Formula & Symmetry & Case & measured & Method & Atomic volume [Å³ per atom] \\
\hline
Fe8Ni3Si5 & #221 & - & - & GGA-PBE & 10.7 \\
Cu4ICl3 & P-43m & -2% biaxial strain in the (111) plane & - & GFN1-xTB (tight binding) & 22.5 \\
BaTi2HfO6 & R32 & - & - & SevenNet-0 (machine-learned potential) & 12.3 \\
Nd2ZnTiO6 & #123 & at 15 GPa & - & rigid-ion Morse (force field) & 11.4 \\
HAlO2 & Pmn21 & - & volume = 7.05 Å³/atom (diffraction) & GGA-PBE & 7.3 \\
TiMoN & #74 & +0.5% uniaxial strain along [010] & - & PET-OMAD-S (machine-learned potential) & 11.8 \\
Ag2HgGe & #216 & - & - & PBE+D3(BJ) & 18.9 \\
TiSnSi2O8 & #143 & at 4.5 GPa & - & GGA-PBEsol & 16.9 \\
YInF6 & #123 & -1.5% biaxial strain in the (110) plane & - & GGA-PBEsol & 18.8 \\
ordered MoS0.25Se1.75 & #6 & -1.5% biaxial strain in the (001) plane & - & rev-vdW-DF2 & 19.7 \\
In3GaAs2Sb2 & Cm & +2.4% biaxial strain in the (010) plane & - & PET-OMat-S (machine-learned potential) & 32.4 \\
magnesium oxide & - & -2.4% uniaxial strain along [111] & unstrained MgO (Fm-3m): volume = 9.35 Å³/atom (300 K, diffraction) & PBE+D3(BJ) & 9.3 \\